DFT results

Compound & Symmetry & Case & lab value & Theory & Volume per atom [Å^3/atom] \\
\hline
coesite (silica) & - & under biaxial strain of -4.5% in the (001) plane & unstrained SiO2 (C2/c): volume = 11.39 Å³/atom (diffraction) & non-SCC DFTB (tight binding) & 10.3 \\
Ta3VS10 & P4mm & at 1 GPa & - & SevenNet-0 (machine-learned potential) & 32.6 \\
BO$_2$N & Pmm2 & - & - & DFT-PBE & 9.5 \\
ordered CuI$_{0.25}$Cl$_{0.75}$ & P$\bar{4}$3m & under biaxial strain of -1% in the (111) plane & - & GFN1-xTB (tight binding) & 22.7 \\
TaAlW5Mo & R3m & - & - & DFT (LDA) & 15.4 \\
T1-pentamolybdenum trisilicide & - & - & volume = 14.17 Å³/atom (diffraction) & PET-OMat-S (machine-learned potential) & 14.4 \\
Zr$_2$TiSiO$_8$ & I$\bar{4}$m2 & - & - & DFT-PBEsol & 11.6 \\
ordered Al$_{0.5}$Ga$_{1.5}$O$_3$ & R3 & under biaxial strain of +1% in the (0001) plane & - & PBE+D3 & 9.8 \\